DFT results

Compound  Space group  System  Theory  Theoretical energy band gap [eV]  experiment
Ti4ZnPd  #65  -  DFT (PBEsol)  0.00  -
Ta4Mo  R-3m  -  HSE06 hybrid DFT  0.00  -
SrBi2Al2O7  #155  -  HSE06 hybrid DFT  4.59  -
GaAsO4 (gallium(III) arsenate)  #65  -  ωB97X  7.94  -
HgAlSBr  #8  -  DD-r2SCANH  2.75  -
V3Mo2Rh  P4/mmm  on the lattice of Ta3Mo2Rh  HSE06 hybrid DFT  0.00  -
Rb2CsNbSe4  I-42m  -  HSE06 hybrid DFT  2.94  -
Ca5NbO6  C2/m  +2.4% uniaxial strain along [100]  HLE17  0.00  -
Pd5CdP  #123  -  DFT (PBEsol)  0.00  -
ScAlN2  R-3m  -0.8% uniaxial strain along [11-20]  optB88-vdW  0.83  -
RbCa2Cl5  #71  +2.4% shear strain between [010] and [100]  HSE06 hybrid DFT  6.15  -
HfTi3CN3  #221  on the lattice of HfZr3CN3  BEEF-vdW  0.00  -
In2AlGaAs2Sb2  #6  -1.5% biaxial strain in the (001) plane  QSGW  0.69  -
SrZnNCl  #8  -  HISS  3.26  -
ZrNbC  #189  -  HSE12+SOC  0.00  -
CaTe (calcium monotelluride)  #194  +0.5% uniaxial strain along [1-100]  DFT-LDA  1.28  unstrained CaTe (Fm-3m): optical gap = 4.1 eV
Rb3AuBr2  #71  on the lattice of Rb3AuI2  DFT (PBEsol)  3.22  -
Pd3PtS4  #69  -  DFT (PBEsol)  0.00  -
ZnIn4As4S  #160  -  r2SCAN meta-GGA  0.20  -
zinc-blende cadmium(II) selenide  -  +3% uniaxial strain along [110], other dimensions held  HSE06 hybrid DFT  1.35  unstrained CdSe (sphalerite, F-43m): band gap = 1.7 eV (300 K, direct)
WMo3S6Te2  #156  -1.2% biaxial strain in the (0001) plane  M05  1.72  -
zinc orthosilicate-III  -  +0.5% biaxial strain in the (010) plane  DFT-LDA  2.71  unstrained Zn2SiO4 (willemite, R-3): band gap = 5.4 eV
Ru2RhCo  #10  -  HSE06 hybrid DFT  0.00  -
Sc3Pt2Al  Immm  -2% biaxial strain in the (001) plane  DFT (PBEsol)  0.00  -